Computed values

* litharge (PbO), ultrathin sheet, N = 2 layers: r2SCAN+rVV10 electron affinity (EA) 2.2 eV
* HfZrS$_{2}$Se$_{2}$, ultrathin sheet: HSE06 hybrid DFT electron affinity (EA) 5.0 eV
* titanium vanadium oxide TiVO$_{4}$ (space group Cmmm, no. 65), (010) surface, 6.6 Å thick layer: vdW-DF2 electron affinity (EA) 5.6 eV
* (11$\bar{2}$0)-oriented NaSbSeTe surface (space group R3m, no. 160), 6.3 Å thick layer: HSE06@PBE electron affinity (EA) 3.8 eV
* (10$\bar{1}$0)-oriented wurtzite CdS surface, 7.2 Å thick layer: PBE+D3(BJ) electron affinity (EA) 4.3 eV; vs measured: CdS (P63mc): electron affinity 4.5 eV (approximate value)
* Mo2Te3S (space group Cm), sheet, 2 layers: rVV10 (remark: doubtful) electron affinity (EA) 4.7 eV
* calcium osmium hydride Ca$_{2}$OsH$_{6}$ (space group Fm$\bar{3}$m, no. 225), (111) surface, 4.1 Å thick layer: PBE0@PBE electron affinity (EA) 0.6 eV
* wurtzite CdSe (space group P63mc), (10-10) surface, 7.5 Å film: DFT (PBEsol) electron affinity (EA) 4.4 eV; vs measured: CdSe (wurtzite, P63mc): electron affinity 4.95 eV (300 K)
* La2ScInO6 (space group P21/c), (010) surface, 11.7 Å film: DFT (PBEsol) electron affinity (EA) 2.8 eV
* (0001)-oriented α-quartz SiO$_{2}$ surface, 9.2 Å thick layer: DFT (PBE) electron affinity (EA) 4.8 eV; vs measured: SiO2 (amorphous): electron affinity 0.9 eV (300 K, approximate)
* (10$\bar{1}$0)-oriented 4H-ZnS surface (space group P6$_{3}$mc, no. 186), 10.0 Å thick layer: PBEsol+D3 electron affinity (EA) 4.1 eV; vs measured: ZnS (phase not stated): electron affinity 3.9 eV (300 K)
* 2H-WTe2 (space group P63/mmc), sheet, 3 layers: r2SCAN meta-GGA electron affinity (EA) 3.7 eV
* alpha-ScHO2 (space group Pnma), (010) surface, 8.1 Å film: DFT (PBE) electron affinity (EA) 1.8 eV
* WMoSe4 (space group C2/m), sheet, 3 layers: optB88-vdW electron affinity (EA) 4.2 eV
* (11$\bar{2}$0)-oriented InAlSbAs surface (space group P3m1, no. 156), 6.6 Å thick layer: DFT (PBE) electron affinity (EA) 4.3 eV
* thortveitite (Sc$_{2}$Si$_{2}$O$_{7}$), (110) surface, 15.4 Å thick layer: DFT (PBEsol) electron affinity (EA) 3.2 eV
* (100)-oriented ordered Mg$_{0.2}$Zn$_{0.8}$O surface (space group C2/m, no. 12), 17.4 Å thick layer: HSEsol electron affinity (EA) 4.4 eV; vs measured: Mg0.2Zn0.8O (P63mc): electron affinity 3.7 eV (film, UPS and UV-vis Tauc gap)
* ordered In$_{0.5}$Ga$_{0.5}$S (space group P6$_{3}$mc, no. 186), ultrathin sheet, N = 2 layers: HSE06@PBE (remark: doubtful) electron affinity (EA) 4.6 eV
* delta-GaSe (space group P63mc), sheet, 2 layers: PBE+D3(BJ) electron affinity (EA) 4.0 eV; vs measured: GaSe (phase not stated): electron affinity 3.35 eV
* (11$\bar{2}$0)-oriented 2H-GaP surface, 5.7 Å thick layer: HSE06@PBE electron affinity (EA) 4.4 eV; vs measured: GaP (zincblende, F-43m): electron affinity 3.8 eV (298 K)
* rhombohedral BiI$_{3}$, ultrathin sheet, 1 monolayer: DFT-LDA electron affinity (EA) 4.2 eV
* Sn2GeSi (space group R3m), (11-20) surface, 8.6 Å film, hydrogen-capped: r2SCAN meta-GGA electron affinity (EA) 3.4 eV
* TlGaPAs (space group P3m1), (11-20) surface, 4.1 Å film: DFT (PBE) electron affinity (EA) 3.7 eV
* VF4, sheet: RPBE electron affinity (EA) 6.7 eV